DFT results

Q: What does HSE give for rhombohedral HgMg4S5 [#160]?
A: The calculated direct gap E_g^dir is 2.29 eV and the bandgap calculated with spin–orbit coupling (SOC) is 2.28 eV.

Task: estimate the HSE result for hexagonal AcI3 [#194].
Answer: calculated direct gap E_g^dir 2.95 eV and bandgap calculated with spin–orbit coupling (SOC) 2.89 eV

Task: estimate the HSE result for monoclinic Bi2OF4 [#15].
Answer: calculated direct gap E_g^dir 5.81 eV

Task: estimate the HSE result for tetragonal HfSr2O4 [#138].
Answer: calculated direct gap E_g^dir 5.49 eV

Q: What does HSE give for tetragonal Al4CdSb4S [#82]?
A: The calculated direct gap E_g^dir is 1.71 eV and the bandgap calculated with spin–orbit coupling (SOC) is 1.54 eV.

Task: estimate the HSE result for monoclinic Tl4GeS4 [#9].
Answer: calculated direct gap E_g^dir 2.66 eV

Q: What does HSE give for trigonal Zn2TeS [#156]?
A: The calculated direct gap E_g^dir is 1.24 eV and the bandgap calculated with spin–orbit coupling (SOC) is 0.94 eV.
Experiment gives ZnS0.5Te0.5 (alloy) a band gap of 2.36 eV.

Q: What does HSE give for orthorhombic AlLaBaO4 [#19]?
A: The calculated direct gap E_g^dir is 6.07 eV and the bandgap calculated with spin–orbit coupling (SOC) is 6.06 eV.

Task: estimate the HSE result for orthorhombic In2LiI3 [#62].
Answer: calculated direct gap E_g^dir 2.64 eV

Q: What does HSE give for YAG (Y3Al5O12) [Ia-3d]?
A: The calculated direct gap E_g^dir is 6.29 eV, the bandgap calculated with spin–orbit coupling (SOC) is 6.28 eV, the ρ is 4.57 g/cm3 and the energy relative to competing phases is -26 meV per atom.
In experiments on it, the band gap is 6.5 eV, the band gap is 8.0 eV and the density is 4.55 g/cm³ (cubic, synthetic).

Task: estimate the HSE result for trigonal Sn2Sb2Te4S [#164].
Answer: calculated direct gap E_g^dir 0.34 eV

Q: What does HSE give for trigonal SnRb2As2Se6 [#147]?
A: The calculated direct gap E_g^dir is 1.43 eV.

Task: estimate the HSE result for trigonal Mg2SrSb2 [#164].
Answer: calculated direct gap E_g^dir 2.18 eV and bandgap calculated with spin–orbit coupling (SOC) 1.28 eV

Q: What does HSE give for tetragonal Mg2K3F7 [#139]?
A: The calculated direct gap E_g^dir is 9.32 eV.

Q: What does r²SCAN give for alpha-Al2O3 [R-3c]?
A: The calculated direct gap E_g^dir is 7.13 eV.
When it is measured, the band gap is 8.8 eV.

Q: What does HSE give for orthorhombic WCs2O4 [#62]?
A: The calculated direct gap E_g^dir is 6.40 eV and the bandgap calculated with spin–orbit coupling (SOC) is 6.40 eV.

Q: What does r2SCANh give for orthorhombic HfC2N4 [#60]?
A: The calculated direct gap E_g^dir is 3.80 eV, the bandgap calculated with spin–orbit coupling (SOC) is 3.80 eV, the ρ is 3.81 g/cm3 and the energy relative to competing phases is 29 meV per atom.

Task: estimate the r²SCAN result for SrSn3Se4 [R-3m].
Answer: calculated direct gap E_g^dir 0.35 eV

Task: estimate the r2SCANh result for monoclinic V2In2O7 [#12].
Answer: calculated direct gap E_g^dir 1.65 eV, ρ 5.07 g/cm3 and energy relative to competing phases 27 meV per atom

Q: What does B3LYP give for BaSrBiInO6 [F-43m]?
A: The calculated direct gap E_g^dir is 1.17 eV, the ρ is 7.05 g/cm3 and the energy relative to competing phases is 52 meV per atom.

Q: What does HSE give for tetragonal CdHgTe2 [#122]?
A: The calculated direct gap E_g^dir is 0.69 eV and the bandgap calculated with spin–orbit coupling (SOC) is 0.39 eV.

Q: What does r2SCAN+U give for Sr9Ni7O21 [R-3c]?
A: The calculated direct gap E_g^dir is 1.55 eV.

Q: What does HSE give for BaCu2GeSe4 [P3121]?
A: The calculated direct gap E_g^dir is 1.61 eV.
In the lab, it shows a band gap of 1.88 eV (powder).

Q: What does HSE give for pyrite-type GeN2?
A: The calculated direct gap E_g^dir is 4.46 eV and the bandgap calculated with spin–orbit coupling (SOC) is 3.93 eV.